monoclinic Cu3KS2 in No. 12 by vdW-DF3-opt2 -> energy of formation -0.52 eV/atom
calcite-type magnesium carbonate by MACE-MPA-0 (a learned potential that was trained on PBE), at its own relaxed structure and not DFT's -> energy of formation -1.98 eV/atom; vs measured: formation enthalpy -1112.9 kJ/mol, or -2.3069 eV/atom (298 K)
tetragonal Mn3O4 (manganomanganic oxide) in No. 141 by PBE0 -> energy of formation -1.99 eV/atom; vs measured: formation enthalpy -1387 kJ/mol (298 K)
C15 Co2Hf in No. 227 by PBE+D3 -> energy of formation -0.39 eV/atom; vs measured: formation enthalpy -118 kJ/mol (by direct synthesis calorimetry)
paratellurite (tellurium(IV) oxide) by r2SCAN+rVV10, corrected for spin-orbit coupling -> energy of formation -1.10 eV/atom; vs measured: formation enthalpy -77.1 kcal/mol (298 K)
β-plumbic oxide by BEEF-vdW -> energy of formation -0.80 eV/atom; vs measured: formation enthalpy -277.4 kJ/mol (tetragonal, 298 K)
eta-Ni3Ti by OFR2 -> energy of formation -0.50 eV/atom; vs measured: formation enthalpy -33.5 kcal/mol (hexagonal, 298 K)
columbite cobalt(II) niobate by DFT (PBEsol) -> energy of formation -2.26 eV/atom
hexagonal lanthanum oxysulphide by DFT (PBE) -> energy of formation -3.16 eV/atom; vs measured: formation enthalpy -1724 kJ/mol (powder, average of compiled experimental values)
chalcopyrite silver gallium ditelluride by HSE06 hybrid DFT -> energy of formation -0.40 eV/atom; vs measured: formation enthalpy -140.2 kJ/mol, or -0.3633 eV/atom
CdS4Yb2 thiospinel by BLYP -> energy of formation -1.43 eV/atom
monoclinic sodium nickel dioxide by RPBE -> energy of formation -0.98 eV/atom
chalcopyrite copper gallium ditelluride in No. 122 by r2SCAN meta-GGA -> energy of formation -0.34 eV/atom; vs measured: formation enthalpy -168.2 kJ/mol
monoclinic Al4BaSe7 in No. 7 by HSE06 hybrid DFT -> energy of formation -1.27 eV/atom
cubic plumbous fluoride by PBE+D3 -> energy of formation -2.38 eV/atom; vs measured: formation enthalpy -675.99 kJ/mol (β, 298.15 K)
triclinic BaI4O12Pd in No. 1 by optB86b-vdW -> energy of formation -0.80 eV/atom
LuMnO3 in P63cm by MS2 -> energy of formation -2.81 eV/atom
monoclinic CsBi4Te6 (caesium bismuth telluride) in No. 12 by HSE06+D3 -> energy of formation -0.41 eV/atom
tetragonal sodium tetrathiophosphate in No. 114 by revPBE -> energy of formation -0.85 eV/atom
CaC2-type cerium dicarbide by MACE-MPA-0 (a learned potential that was trained on PBE), at its own relaxed structure and not DFT's -> energy of formation -0.15 eV/atom; vs measured: formation enthalpy -97.1 kJ/mol (tetragonal, 298 K)
orthorhombic AlOCl (aluminum chloride oxide) in No. 59 by DFT (PBEsol) -> energy of formation -2.44 eV/atom; vs measured: formation enthalpy -794.8 kJ/mol (powder, 298 K, solution calorimetry)
olivine dimagnesium silicate by MS2 -> energy of formation -2.90 eV/atom; vs measured: formation enthalpy -2174 kJ/mol, or -3.2189 eV/atom (298 K)
B2 AuTm, r2SCAN-optimized structure by RPA -> energy of formation -0.88 eV/atom
YVO4 in I41/amd by optB86b-vdW -> energy of formation -3.21 eV/atom